At the r2SCAN meta-GGA level, rorisite (CaClF) shows a low-frequency dielectric constant of 9.8.
Experimentally, Mg2B2O5 (P-1) has a static permittivity of 6.6 (polycrystal, 97% dense, dielectric resonator). At the r2SCAN+rVV10 level, Mg2B2O5 (space group P-1) shows a low-frequency dielectric constant of 6.6.
According to r2SCAN+rVV10, CdIn2Te4 (space group I4/m) has a low-frequency dielectric constant of 13.6.
At the r2SCAN meta-GGA level, Li$_{2}$MgCl$_{4}$ (space group No. 7) shows a low-frequency dielectric constant of 4.2.
At the r2SCAN+rVV10 level, BaSnS2 (space group P21/c) shows a low-frequency dielectric constant of 15.1.
At the r2SCAN+rVV10 level, Rb$_{2}$PdTe$_{2}$ (space group No. 71) shows a low-frequency dielectric constant of 9.4.
According to r2SCAN meta-GGA, CaPb$_{2}$S$_{3}$ (space group No. 164) has a low-frequency dielectric constant of 51.3.
According to r2SCAN meta-GGA, CaPb2F6 (space group P-62m) has a low-frequency dielectric constant of 62.4.
According to r2SCAN meta-GGA, Rb$_{3}$Lu$_{2}$(PO$_{4}$)$_{3}$ (space group No. 15) has a low-frequency dielectric constant of 9.2.
Measurements on Bi2O2(TeO3) (Aem2) find a static permittivity of 36 (single crystal, along c, 295 K, AC dielectric measurement). At the r2SCAN+rVV10 level, Bi$_{2}$O$_{2}$(TeO$_{3}$) (space group No. 36) shows a low-frequency dielectric constant of 38.2.
At the HSE06 hybrid DFT level, RbTlO$_{2}$ (space group No. 166) shows a low-frequency dielectric constant of 13.9.
At the r2SCAN+rVV10 level, KBrF$_{4}$ (space group No. 140) shows a low-frequency dielectric constant of 5.3.